{"compound": "hexagonal NaNbTeS", "space_group": "P63mc, hexagonal", "method": "HSE", "theoretical band gap E_g [eV]": 0.91}
{"compound": "rhombohedral GeCN2", "space_group": "R-3m, rhombohedral", "method": "r2SCAN+D4", "theoretical band gap E_g [eV]": 1.07}
{"compound": "tetragonal strontium cadmium germanide SrCd3Ge", "space_group": "I4mm, tetragonal", "method": "r²SCAN", "theoretical band gap E_g [eV]": 0.00}
{"compound": "rhombohedral RbCd(NO2)3", "space_group": "R3, rhombohedral", "method": "HSE", "theoretical band gap E_g [eV]": 4.27}
{"compound": "monoclinic BaSb2O4", "space_group": "C2/m, monoclinic", "method": "HSE", "theoretical band gap E_g [eV]": 4.16}
{"compound": "tetragonal thallium indium sulfide TlInS2", "space_group": "I4/mcm, tetragonal", "measured": "TlInS2 (C2/c): band gap 2.2 eV (indirect)", "method": "HSE06+D3", "theoretical band gap E_g [eV]": 1.29}
{"compound": "monoclinic ordered BaCd0.5Zn0.5O2", "space_group": "Cm, monoclinic", "method": "TASK", "theoretical band gap E_g [eV]": 2.94}
{"compound": "CHPO", "space_group": "P3m1", "method": "HSE", "theoretical band gap E_g [eV]": 4.31}
{"compound": "KAuI3", "space_group": "C2/m", "method": "HSE", "theoretical band gap E_g [eV]": 1.02}
{"compound": "tetragonal strontium aluminum telluride SrAl2Te4", "space_group": "I422, tetragonal", "method": "DD-r2SCANH with spin-orbit coupling", "theoretical band gap E_g [eV]": 2.37}
{"compound": "Cs2K8U5O20", "space_group": "I4/mmm", "method": "HSE", "theoretical band gap E_g [eV]": 3.81}
{"compound": "orthorhombic ordered W0.5Mo0.5Se2", "space_group": "Pmma, orthorhombic", "measured": "W0.5Mo0.5Se2 (monolayer, P63/mmc): optical gap 1.57 eV (monolayer, 300 K, photoluminescence)", "method": "HSE", "theoretical band gap E_g [eV]": 1.61}